Computed values

Compound; Symmetry; System; lab value; Method; Remark; Result
hcp nickel; P63/mmc; [0001] axis strained uniaxially by +3%; unstrained Ni (fcc, Fm-3m): saturation moment per atom = 0.61 μB (0 K); GGA-PBEsol; doubtful; net magnetic moment μ 0.6 μB per atom
cubic AgPd4Sn; F-43m; -; -; GGA-PBEsol; -; "electronic DOS in a window of about ±0.2 eV centered on the Fermi energy 0.582 states/eV per atom; G_VRH 34.01 GPa; aggregate Young's modulus Y (VRH) 94.69 GPa; C11 178.0 GPa; C12 130.3 GPa; C44 43.13 GPa"
tetragonal Tl2MnSnTe4; I-42m; -; -; MACE-MPA-0 (machine-learned potential); -; bulk modulus B0 21 GPa
Au2GaSn2; Cmc21; -; -; MACE-MPA-0 (machine-learned potential); without LO-TO splitting; top zone-centre optical mode 175 cm-1
tetragonal MnFe2MgN; P4/mmm; (001) in-plane biaxial strain of +2%; -; sX-LDA; -; calculated band gap Eg 0.0 eV
trigonal Na2MnF6; P-31m; ferromagnetically ordered; -; WC; -; net magnetic moment μ 0.3 μB per atom
orthorhombic Y3Ni4Pb4; Immm; -; -; GGA-PBEsol; -; lowest optical-branch frequency at the BZ center (negative for an imaginary mode) 16.06 cm-1
orthorhombic TiVNiSi3; Amm2; cell parameters taken from TiNbNiSi3; -; BEEF-vdW; -; electronic DOS in a window of about ±0.2 eV centered on the Fermi energy 0.739 states/eV per atom
trigonal BaOsFeO6; P312; -; -; r2SCAN meta-GGA; -; net magnetic moment μ 0.2 μB per atom
orthorhombic ordered CdSe0.25Te0.25S0.5; Amm2; (100) in-plane biaxial strain of +0.8%; -; Stillinger-Weber (force field); -; "E(ε) − E(0) 1.158 meV per atom; average in-plane stress (tensile positive) 0.839 GPa"
rhombohedral NaIBr2; R-3m; -; -; HSE06 hybrid DFT; -; "calculated minimum direct band gap 2.472 eV; harmonic mean of the directional hole effective masses 1.472 m0"
alpha-molybdenum ditelluride; -; (11-20) in-plane biaxial strain of +1.5%; -; vdW-DF3-opt2; -; harmonic mean of the directional hole effective masses 1.373 m0
cubic AlYAg2; Fm-3m; -; -; AM05; -; "electronic DOS in a window of about ±0.2 eV centered on the Fermi energy 0.365 states/eV per atom; mean magnitude of the group velocity on the Fermi surface 6.850 10⁵ m/s"
tetragonal BaCo6As2; P4/mmm; -; -; GGA-PBEsol; -; "electronic DOS in a window of about ±0.2 eV centered on the Fermi energy 1.085 states/eV per atom; spin polarization near the Fermi level -26.38 %; largest on-site spin moment 1.718 Bohr magnetons"
orthorhombic BeZnPb2As4; Fmm2; -; -; PET-MAD-S 1.6 (machine-learned potential); -; volume 25 Å^3/atom
hexagonal UIrAl; P-62m; -; ordered moment = 0.93 μB (for U, neutron diffraction); N12; -; "electronic DOS in a window of about ±0.2 eV centered on the Fermi energy 1.567 states/eV per atom; spin polarization near the Fermi level 50.16 %; largest on-site spin moment 1.754 Bohr magnetons"
trigonal GaAl2As3; P3m1; cell parameters taken from GaAl2P3; -; GGA-PBEsol; -; me* 0.30 m0
trigonal ScInPo2; P-3m1; -; -; SCAN; -; ΔHf -0.6 eV atom⁻¹
O3-NaScO2; -; strained +4.5% in shear between [0001] and [1-100]; -; r2SCAN meta-GGA; -; "average nearest-neighbor distance 2.178 Å; shortest Sc–neighbor distance in the first coordination shell 2.124 Å; largest Sc–ligand distance in the first coordination shell 2.142 Å"
fcc argon; -; external pressure of 6 GPa; Ar (solid, Fm-3m) at ambient pressure: electron mass = 0.45 m_e (from Wannier series of CH3I impurity, impurity exciton spectra); rVV10; -; me* 0.45 m0
tetragonal Cs3MnO4; I-42m; -; -; rSCAN; -; largest on-site spin moment 1.673 Bohr magnetons
Ba2IrCuAl4; Amm2; -; -; GGA-PBEsol; -; electronic DOS in a window of about ±0.2 eV centered on the Fermi energy 0.570 states/eV per atom
hexagonal gold(I) cyanide; P6mm; -; -; HSE06+D3; -; "calculated minimum direct band gap 2.934 eV; harmonic mean of the directional hole effective masses 1.635 m0; median optical transition energy E_med 7.159 eV"
titanite-type CaGe2O5; C2/c; strained +5.4% in shear between [100] and [010]; -; HSE06 hybrid DFT; -; "average nearest-neighbor distance 1.835 Å; shortest Ca–neighbor distance in the first coordination shell 2.287 Å; largest Ca–ligand distance in the first coordination shell 2.559 Å"